Computed values

C9H8BrNO in P-1 by TASK => calculated min. direct gap 3.490 eV
3R-MoSe2, ε_[0001] = -2%, uniaxial by rev-vdW-DF2 => calculated min. direct gap 1.462 eV [measured: unstrained MoSe2 (P63/mmc): smallest direct gap 1.47 eV (single crystal, optical absorption)]
NaBaLaBr6 in P3, (0001) biaxial strain, ε = -1% by DFT-HSE06 => calculated min. direct gap 5.225 eV, strain energy 0.742 meV atom⁻¹, mean in-plane normal stress in the tension-positive convention -0.383 GPa
CaVAsO6 in P312 by LC-ωPBE => calculated min. direct gap 8.668 eV
GeF4 in C2/c by M11 => calculated min. direct gap 14.13 eV
B10N8AsP in C222 by DFT-HSE06 => calculated min. direct gap 1.609 eV
Sb2SeO6 in Ccce by SCAN => calculated min. direct gap 1.935 eV
FeC6Ge2N6 in P-3, at 1 GPa by DFT-HSE06 (remark: doubtful: the cells may differ in a second way, such as a distortion that only some of them made, so their differences needn't come from the stated change) => calculated min. direct gap 5.255 eV
V2MoO8 in Cmm2, (010) biaxial strain, ε = +2% by SOGGA => calculated min. direct gap 1.270 eV
MgZn4SSe4 in R3m, (10-10) biaxial strain, ε = -1.5% by vdW-DF2 => calculated min. direct gap 1.308 eV
Ba5Bi2OSe in P4/mmm by DFT-PBEsol => calculated min. direct gap 0.412 eV
K4InBrCl4 in Cm, (001) biaxial strain, ε = -1.2% by DFT-r2SCAN => calculated min. direct gap 3.541 eV
C6H5IN2 in P-1 by rVV10 => calculated min. direct gap 1.192 eV
Zn2Hg2SSe3 in P3m1, (0001) biaxial strain, ε = +2.4% by DFT (LDA) => calculated min. direct gap 0.159 eV
monoclinic RbCN in Cc, at 0.5 GPa by DFT-HSE06 => calculated min. direct gap 6.796 eV
LuTaS4 in P2/m, constrained to the ScTaS4 lattice by r2SCAN+D3(BJ) => calculated min. direct gap 0.262 eV
ScInS2 in P63/mmc, +1% biaxial strain in the (10-10) plane by DD-r2SCANH+SOC => calculated min. direct gap 2.391 eV
pyrochlore Sc2Si2O7 in Fd-3m by DFT-r2SCAN => calculated min. direct gap 4.375 eV
Ba3HfGeO7 in I4mm by DFT-PBEsol => calculated min. direct gap 2.792 eV
MgGeZnSe3 in P3m1, constrained to the MgSnZnSe3 lattice by DFT-HSE06 => calculated min. direct gap 1.627 eV
C8H8BrNO2 in P2_1 by HSE06+D3(BJ) => calculated min. direct gap 3.584 eV
HfPt2Se6 in C2/m by DFT (LDA) => calculated min. direct gap 0.772 eV
AlB3N3P in P-6m2 by SCAN => calculated min. direct gap 0.519 eV
O1-NiO2 in P-3m1, +3.38% shear strain between [11-20] and [1-100] by HSE06+D3 => calculated min. direct gap 2.788 eV, hole effective mass (harmonic mean over directions) 1.754 mₑ, strain energy 5.691 meV atom⁻¹, stress in shear 5.337 GPa
CuAg3Zn2Si2S8 in P1, under uniaxial strain of +2% in the [010] direction, other dimensions fixed by DFT-PBEsol => calculated min. direct gap 1.169 eV
C12H12S4 in P2_1/c by HSE06+D3(BJ) => calculated min. direct gap 2.448 eV, hole effective mass (harmonic mean over directions) 0.884 mₑ
SnPtO4 in P2/m by GW (G₀W₀@r2SCAN) => calculated min. direct gap 1.718 eV
In7AlSb8 in Amm2, ε_[010] = -1%, uniaxial by r2SCAN0 => calculated min. direct gap 1.504 eV, strain energy 0.773 meV atom⁻¹, uniaxial stress (tension positive) -0.738 GPa
Ag2LiSbS4 in I-42m by DFT-PBEsol => calculated min. direct gap 0.404 eV
Hf3PtS2Se6 in P2/m, ε_[010] = +0.5%, uniaxial by HSE06+D3 => calculated min. direct gap 0.945 eV, strain energy 0.225 meV atom⁻¹, uniaxial stress (tension positive) 0.664 GPa
C5H8S3 in C2/c by r2SCAN+D3(BJ) => calculated min. direct gap 2.522 eV
C48H26N20 in P-1, at 3 GPa by rVV10 (remark: doubtful: the gap is so narrow that the bands may be crossed or inverted) => calculated min. direct gap 0.162 eV